At the MACE-MPA-0+D3(BJ) (machine-learned potential) level, Ba3SiN3 (space group R-3) shows a Hill shear modulus of 24.89 GPa, a VRH-averaged elastic modulus E of 64.59 GPa, a C11 of 94.40 GPa, a C12 of 44.78 GPa, a C13 of 29.65 GPa and a C33 of 84.89 GPa.
At the MACE-MPA-0 (machine-learned potential) level, TiNb2Mo (space group Immm) shows a Hill shear modulus of 37.15 GPa, a VRH-averaged elastic modulus E of 103.0 GPa, a Poisson's ratio (Voigt–Reuss–Hill average) of 0.387, a speed of sound (longitudinal, polycrystalline) of 5.033 km/s, a polycrystalline shear wave velocity of 2.163 km/s and a θD^el of 281.7 K. Experimentally, TiNb2Mo (alloy, Im-3m) has a Debye temperature of 322 K (calorimetric, T^3 term of low-temperature heat capacity).
At the r2SCAN meta-GGA level, ordered Ba2AuSb0.5P0.5 (space group P2/m) shows a Hill shear modulus of 13.27 GPa, a VRH-averaged elastic modulus E of 33.82 GPa, a Poisson's ratio (Voigt–Reuss–Hill average) of 0.274, a speed of sound (longitudinal, polycrystalline) of 2.704 km/s and a polycrystalline shear wave velocity of 1.509 km/s.
According to SevenNet-l3i5 (machine-learned potential), BaSc4O7 (space group Pmmn) has a Hill shear modulus of 25.70 GPa, a VRH-averaged elastic modulus E of 70.04 GPa, a Poisson's ratio (Voigt–Reuss–Hill average) of 0.362, a speed of sound (longitudinal, polycrystalline) of 5.612 km/s, a polycrystalline shear wave velocity of 2.607 km/s and a θD^el of 349.1 K.
According to MACE-MPA-0 (machine-learned potential), TiAlTa2O8 (space group P2) has a Hill shear modulus of 77.01 GPa, a VRH-averaged elastic modulus E of 203.5 GPa, a Poisson's ratio (Voigt–Reuss–Hill average) of 0.321, a speed of sound (longitudinal, polycrystalline) of 6.348 km/s, a polycrystalline shear wave velocity of 3.258 km/s and a θD^el of 491.9 K.
According to MACE-MPA-0 (machine-learned potential), TiFeCoIn (space group F-43m) (lattice parameters set to TiFeCoAl values) has a Hill shear modulus of 115.5 GPa, a VRH-averaged elastic modulus E of 303.0 GPa, a C11 of 367.5 GPa, a C12 of 219.5 GPa, a C44 of 155.6 GPa and a Poisson's ratio (Voigt–Reuss–Hill average) of 0.312.
According to PET-OMat-S (machine-learned potential), CoAu4Ni2Cu (space group P4mm) has a Hill shear modulus of 40.51 GPa, a VRH-averaged elastic modulus E of 111.7 GPa, a C11 of 185.8 GPa, a C12 of 131.2 GPa, a C13 of 144.3 GPa and a C33 of 166.9 GPa.
According to DFT (PBEsol), Ba2Ag2ZnO2Te2 (space group I4/mmm) has a Hill shear modulus of 29.57 GPa, a VRH-averaged elastic modulus E of 76.72 GPa, a C11 of 107.0 GPa, a C12 of 67.55 GPa, a C13 of 44.92 GPa and a C33 of 68.08 GPa.
According to PET-OMat-S (machine-learned potential), RhCo3Ag3Cu (space group P-4m2) has a Hill shear modulus of 26.82 GPa, a VRH-averaged elastic modulus E of 75.71 GPa, a C11 of 150.0 GPa, a C12 of 143.7 GPa, a C13 of 128.2 GPa and a C33 of 184.2 GPa.
According to MACE-MPA-0+D3(BJ) (machine-learned potential), Sr2LuFeO6 (space group Fm-3m) has a Hill shear modulus of 67.80 GPa, a VRH-averaged elastic modulus E of 172.8 GPa, a C11 of 230.6 GPa, a C12 of 76.31 GPa, a C44 of 62.19 GPa and a Poisson's ratio (Voigt–Reuss–Hill average) of 0.275.
At the PET-MAD-S 1.6 (machine-learned potential) level, In2GaSb3 (space group C2/c) shows a Hill shear modulus of 24.49 GPa, a VRH-averaged elastic modulus E of 63.61 GPa, a highest Γ-point phonon frequency of the simulation cell of 145.0 cm-1, a Poisson's ratio (Voigt–Reuss–Hill average) of 0.298, a speed of sound (longitudinal, polycrystalline) of 3.510 km/s and a polycrystalline shear wave velocity of 1.881 km/s.
According to PET-MAD-S 1.6 (machine-learned potential), In4P2BiSb (space group Pm) (Pm configuration, 83% heteroatomic pairs) has a Hill shear modulus of 23.31 GPa, a VRH-averaged elastic modulus E of 60.64 GPa, a highest Γ-point phonon frequency of the simulation cell of 295.0 cm-1, an E − E(Pmm2 ordering) of 0.628 meV atom⁻¹, a Poisson's ratio (Voigt–Reuss–Hill average) of 0.300 and a speed of sound (longitudinal, polycrystalline) of 3.769 km/s.
According to PET-OMAD-S (machine-learned potential), CaScS2 (space group R-3m) has a Hill shear modulus of 50.74 GPa, a VRH-averaged elastic modulus E of 126.3 GPa, a C11 of 145.4 GPa, a C12 of 41.76 GPa, a C13 of 58.40 GPa and a C33 of 135.1 GPa.
At the MACE-MPA-0+D3(BJ) (machine-learned potential) level, HgAlGaSe2Te2 (space group C2) shows a Hill shear modulus of 18.16 GPa, a VRH-averaged elastic modulus E of 46.79 GPa, a Poisson's ratio (Voigt–Reuss–Hill average) of 0.288, a speed of sound (longitudinal, polycrystalline) of 3.238 km/s, a polycrystalline shear wave velocity of 1.766 km/s and a θD^el of 191.0 K.
At the PET-OMAD-S (machine-learned potential) level, ZnCu2In2S5 (space group P1) shows a Hill shear modulus of 25.40 GPa, a VRH-averaged elastic modulus E of 68.14 GPa, a Poisson's ratio (Voigt–Reuss–Hill average) of 0.341, a speed of sound (longitudinal, polycrystalline) of 4.723 km/s, a polycrystalline shear wave velocity of 2.319 km/s and a θD^el of 283.4 K.
According to PET-OMAD-S (machine-learned potential), PtPd8 (space group I4/mmm) has a Hill shear modulus of 40.26 GPa, a VRH-averaged elastic modulus E of 113.6 GPa, a C11 of 285.8 GPa, a C12 of 152.4 GPa, a C13 of 201.3 GPa and a C33 of 235.4 GPa.
According to PET-OMAD-S (machine-learned potential), ordered Cd0.75Mg0.25Se0.625Te0.375 (space group P3m1) has a Hill shear modulus of 13.38 GPa, a VRH-averaged elastic modulus E of 36.45 GPa, a C11 of 62.18 GPa, a C12 of 37.13 GPa, a C13 of 31.71 GPa and a C33 of 72.25 GPa.
According to Stillinger-Weber (force field), Zn3Cd5Se4Te4 (space group Cm) has a Hill shear modulus of 25.71 GPa, a VRH-averaged elastic modulus E of 66.66 GPa, a Poisson's ratio (Voigt–Reuss–Hill average) of 0.296, a speed of sound (longitudinal, polycrystalline) of 3.933 km/s, a polycrystalline shear wave velocity of 2.116 km/s and a θD^el of 229.9 K.
According to r2SCAN meta-GGA, Al2CS (space group I-42d) has a Hill shear modulus of 75.23 GPa, a VRH-averaged elastic modulus E of 187.1 GPa, a C11 of 187.4 GPa, a C12 of 85.64 GPa and a C13 of 91.49 GPa.
According to PET-OMat-S (machine-learned potential), RuCo2IrRh2Al6 (space group Pmm2) has a Hill shear modulus of 112.8 GPa, a VRH-averaged elastic modulus E of 282.7 GPa, a Poisson's ratio (Voigt–Reuss–Hill average) of 0.253, a speed of sound (longitudinal, polycrystalline) of 6.399 km/s, a polycrystalline shear wave velocity of 3.680 km/s and a θD^el of 518.3 K.
According to DFT (PBEsol), IrSbTe (space group Pmn21) has a Hill shear modulus of 72.39 GPa, a VRH-averaged elastic modulus E of 183.5 GPa, a Poisson's ratio (Voigt–Reuss–Hill average) of 0.267, a speed of sound (longitudinal, polycrystalline) of 4.611 km/s, a polycrystalline shear wave velocity of 2.599 km/s and a θD^el of 303.5 K.
According to PET-OMAD-S (machine-learned potential), V4Mo3Ru2 (space group P-3m1) has a Hill shear modulus of 102.7 GPa, a VRH-averaged elastic modulus E of 269.6 GPa, a C11 of 372.2 GPa, a C12 of 171.5 GPa, a C13 of 181.5 GPa and a C33 of 352.4 GPa.
According to PET-OMat-S (machine-learned potential), ErCoAlGa (space group Cmc21) has a Hill shear modulus of 40.45 GPa, a VRH-averaged elastic modulus E of 105.7 GPa, a Poisson's ratio (Voigt–Reuss–Hill average) of 0.307, a speed of sound (longitudinal, polycrystalline) of 4.310 km/s, a polycrystalline shear wave velocity of 2.275 km/s and a θD^el of 293.6 K.
According to PET-OMat-S (machine-learned potential), Ag2Li2TiS4 (space group Aem2) has a Hill shear modulus of 14.72 GPa, a VRH-averaged elastic modulus E of 38.24 GPa, a highest Γ-point phonon frequency of the simulation cell of 457.9 cm-1, an E − E(I-42m ordering) of -18.47 meV atom⁻¹, a Poisson's ratio (Voigt–Reuss–Hill average) of 0.299 and a speed of sound (longitudinal, polycrystalline) of 3.843 km/s.